Task: estimate the rVV10 result for Al1 Pd2 (space group Pnma).
Answer: lattice parameter a 5.521 angstrom, unit-cell parameter b 4.130 angstrom and unit-cell edge length c 7.908 angstrom

Q: What does rev-vdW-DF2 give for alpha-MnMoO4 (space group C2/m) (remark: in its own antiferromagnetic order)?
A: The total magnetic moment per atom is 0.00 Bohr magnetons per atom.

Task: estimate the RPBE result for cubic GaAs.
Answer: lattice parameter a 5.805 angstrom
In the lab, it shows a = 5.653 Å (zincblende, 300 K).

Q: What does PBE give for spinel Sn3N4 (space group Fd-3m)?
A: The V/N is 13.6 Å3/atom.

Task: estimate the PBE0 result for EuTiO3 (space group Pm-3m).
Answer: lattice parameter a 3.895 angstrom
When it is measured, a = 3.905 Å (cubic perovskite, 300 K, synchrotron powder x-ray diffraction).

Task: estimate the LAK result for Cl3 Y1 (space group C2/m).
Answer: enthalpy of formation -2.69 eV/atom
In experiments on Cl3 Y1 (C2/m), the formation enthalpy is -1000 kJ/mol (monoclinic, 298 K).

Task: estimate the r2SCAN result for half-Heusler LuPtBi.
Answer: V/N 24.3 Å3/atom

Q: What does r2SCAN-L give for Ce1 Rh3 (space group Pm-3m)?
A: The lattice parameter a is 4.065 angstrom.
Experiment gives Ce1 Rh3 (Pm-3m) a = 4.023 Å (Cu3Au type).

Task: estimate the PBE result for FeB-type ZrSi.
Answer: V/N 17.8 Å3/atom
In the lab, it shows a volume of 17.41 Å³/atom (diffraction).

Q: What does PBE give for wurtzite-stannite Cu2CdSiS4?
A: The enthalpy of formation is -0.52 eV/atom.

Q: What does revTPSS give for alpha-CuN3?
A: The calculated band gap is 1.03 eV.
In experiments on it, the band gap is 4.17 eV.

Q: What does BEEF-vdW give for perovskite NaMnF3?
A: The V/N is 13.6 Å3/atom.
As measured, it has a volume of 12.76 Å³/atom (diffraction).

Task: estimate the PBEsol result for rock-salt NaCl.
Answer: long-wavelength transverse optical (TO) phonon frequency 166 cm⁻¹
Experiment gives NaCl (Fm-3m) a zone-centre TO phonon of 164 cm⁻¹ (cubic).

Task: estimate the revPBE+D3 result for rock-salt EuTe (space group Fm-3m).
Answer: V/N 32.8 Å3/atom
Experimentally, it has a volume of 35.68 Å³/atom (diffraction).

Task: estimate the HSEsol result for Dy-211 (BaDy2CuO5) (remark: 4f levels left out).
Answer: calculated band gap 3.68 eV

Task: estimate the rev-vdW-DF2 result for wurtzite InN (space group P6_3mc).
Answer: C33 212 GPa, C44 46.2 GPa and C66 52.7 GPa
Experiment gives InN (P63mc) a C33 of 265 GPa (film, grazing-incidence inelastic x-ray scattering), a C44 of 55 GPa (film, grazing-incidence inelastic x-ray scattering) and a C66 of 58 GPa (film, grazing-incidence inelastic x-ray scattering).